Simulation summary

trigonal PtNi3Cu2Al4 (11-20) surface (P3m1, no. 156), 6.0 Å film; r2SCAN+rVV10; calculated band gap 0.00 eV
TiTa2Ru5Al2 (P4/mmm), (101) surface, 12.1 Å film; HISS; calculated band gap 0.00 eV
KCaBrI2 (P21/m), (010) surface, 6.9 Å film; HSE03; calculated band gap 4.23 eV
orthorhombic Si2CSn (100) surface (Fmm2, no. 42), 12.8 Å film; HISS; calculated band gap 1.47 eV
tetragonal CdIn2GeN4 (I-42m, no. 121); vdW-DF2; calculated band gap 0.00 eV
triclinic NaIBr3 (001) surface (P-1, no. 2), 16.1 Å film; N12-SX; calculated band gap 2.72 eV
orthorhombic La2Al2Ge (100) surface (Cmcm, no. 63), 8.2 Å film; DFT (r2SCAN); calculated band gap 0.00 eV
hexagonal Al3As2Sb (10-10) surface (P63mc, no. 186), 3.6 Å film; HSE12s; calculated band gap 2.50 eV
BiNbO4 (C2/c), (010) surface, 11.2 Å film; HISS+SOC; calculated band gap 3.94 eV; vs observed: bulk BiNbO4 (Pnna): band gap = 3.08 eV (powder, diffuse reflectance)
BaNi2SnSb (P4/nmm), (100) surface, 9.0 Å film; hybrid DFT (HSE06); calculated band gap 0.00 eV
orthorhombic Ni3CuAl2 (Cmmm, no. 65); DFT-LDA; calculated band gap 0.00 eV
Be2Cd3SSe4 (Imm2); HSEsol; calculated band gap 2.20 eV
orthorhombic Ni4InSb (010) surface (Cmcm, no. 63), 8.7 Å film; DFT (PBEsol); calculated band gap 0.00 eV
orthorhombic ordered In0.2Al0.8As0.2Sb0.8 (Imm2, no. 44); mTASK; calculated band gap 1.94 eV
orthorhombic Zr2Mn3Ge4 (Fmmm, no. 69); DFT-LDA; calculated band gap 0.00 eV
tetragonal ZrCuGe (001) surface (P4/nmm, no. 129), 6.7 Å film; BEEF-vdW; calculated band gap 0.00 eV